| crystal | symmetry | case | functional | result | lab value |
|---|---|---|---|---|---|
| AlCs2S4Sc | C2/c | gap: HSE06, wavelength: 589, thickness: 500 | r²SCAN with independent particles and HSE06's gap, where absorption reaches 1 per μm | optical absorption edge taken at α = 1 μm⁻¹ 4.24 eV | - |
| Co5O6 | C2/m | - | r²SCAN+U | formation enthalpy -1.12 eV/atom | - |
| Hf4Lu3Nb3O20 | P-1 | - | r²SCANh | calculated E_gap 4.96 eV | - |
| Na3Mn2SbO6 | C2/m | - | r²SCAN+U | ρ 4.68 g/cm^3; formation energy with respect to competing phases -32 meV atom⁻¹ | - |
| Ba2CrO6Os | P-6m2 | - | r²SCAN+U | ρ 7.50 g/cm^3; formation energy with respect to competing phases 14 meV atom⁻¹ | - |
| cobalt(II) selenide | F-43m | - | r²SCAN+rVV10 | formation enthalpy -0.27 eV/atom | CoSe (P63/mmc): formation enthalpy = -14.6 kcal/mol (298 K) |
| BaMg4PbSb2 | P4/mmm | - | HSEsol | calculated E_gap 0.35 eV | - |
| potassium calcium fluoride | R3c | - | r²SCAN+rVV10 | net magnetic moment μ 0.00 Bohr magnetons per atom | - |
| Mo9V | P4/m | - | r²SCAN | ρ 9.86 g/cm^3; E_coh 5.58 eV/atom; DOS(E_F) 0.54 per eV per atom | - |
| CdCu2I4 | I-42m | - | DD-r²SCANH with spin-orbit coupling | calculated E_gap 2.95 eV | - |
| caesium cadmium bromide | Imma | - | HSE | calculated E_g (direct) 1.96 eV | CsCdBr3 (P63/mmc): optical gap = 4.1 eV (experimental value quoted from earlier work) |
| Cs2NiPdCl6 | P-6m2 | - | r²SCAN+U | formation enthalpy -1.44 eV/atom | - |